crystal; space group; system; method; remark; computed band gap [eV]; expt.
Ta5Al; C2/m; at 6 GPa; AM05; -; 0.00; -
TeI4; I41/amd; +0.75% uniaxial strain along [001]; r2SCAN meta-GGA; -; 1.81; -
Au5Al; P4/mmm; -0.8% biaxial strain in the (001) plane; HSE06 hybrid DFT; doubtful: it relaxed to a cell whose proportions differ from the given one's by over 8%; 0.00; -
Ti3Pt4; I4/mmm; -; HSE12s; -; 0.00; -
NaLa2Se3; P-3m1; -; BLYP; -; 0.00; -
Pb5HgSe6; C2/m; -; HLE17; -; 0.75; -
CoPt4Ni3Si4; Pm; +3% biaxial strain in the (001) plane, other dimensions held; r2SCAN meta-GGA; -; 0.00; -
CoCuAl2; P4/mmm; -; GGA-PBEsol; -; 0.00; -
HfTiVSe6; Cm; -3% uniaxial strain along [010]; PBEsol+DMFT; -; 0.00; -
WSeTe; P1; -; rev-vdW-DF2; -; 0.00; -
CuPb5; P4/mmm; -; HSE06 hybrid DFT; -; 0.00; -
NiCdF6; R-3; -2% uniaxial strain along [0001]; HSE06 hybrid DFT; -; 3.86; -
SrCaNI; P63mc; -; HSE06 hybrid DFT; -; 3.08; -
BaLa2O4; Cmcm; +0.75% uniaxial strain along [100]; SCAN; -; 3.07; -
RuGa2; Fddd; -; DFT-LDA; doubtful: the gap is so narrow that the bands may be crossed or inverted; 0.10; band gap = 0.36 eV (polycrystal, 95% dense, Arrhenius fit of resistivity above 500 K)
Al2TeSe; P63mc; -; DFT-LDA; -; 0.71; -